DFT results

When nickel(II) oxide [#166] is calculated with r²SCAN, the calculated VBM–CBM gap is 2.37 eV. When NiO (R-3m) is measured, the band gap is 4.0 eV (powder, O K-edge x-ray emission and absorption).
When SrCaSc$_{4}$O$_{8}$ [#216] (ε$_{biax}$ = +0.75% in the (110) plane) is calculated with HSE (remark: without LO-TO splitting), the highest Γ-point phonon frequency is 645 1/cm.
We ran r²SCAN on LaYNb2O8 [I-4] and found that its mean atomic volume is 13.2 Å^3/atom.
We ran SCAN+rVV10 on NaAlSiO$_{4}$ [#82] and found that its formation energy from the elements is -3.06 eV atom⁻¹. Experiment gives NaAlSiO4 (nepheline, P63) a formation enthalpy of -497 kcal/mol, or -3.079 eV/atom (298 K).
When CdZn$_{5}$S$_{6}$ [#115] is calculated with PET-OMat-S (machine-learned potential), the mean atomic volume is 21.1 Å^3/atom.
We ran GGA-PBEsol on BaCuAl$_{3}$ [#107] and found that its mean atomic volume is 21.3 Å^3/atom.
We ran GGA-PBEsol on Sc2B2O4SeS [Cm] and found that its lowest q = 0 optical phonon frequency ν$_{opt}$ (minus sign if imaginary) is 76.23 1/cm, its one-third of the trace of the high-frequency dielectric tensor is 5.161 and its orientationally averaged refractive index in the long-wavelength limit is 2.272.
We ran LDA+SOC on Ti$_{2}$Ir [#139] (remark: doubtful: it includes the strain energy of another functional's geometry) and found that its formation energy from the elements is -0.73 eV atom⁻¹.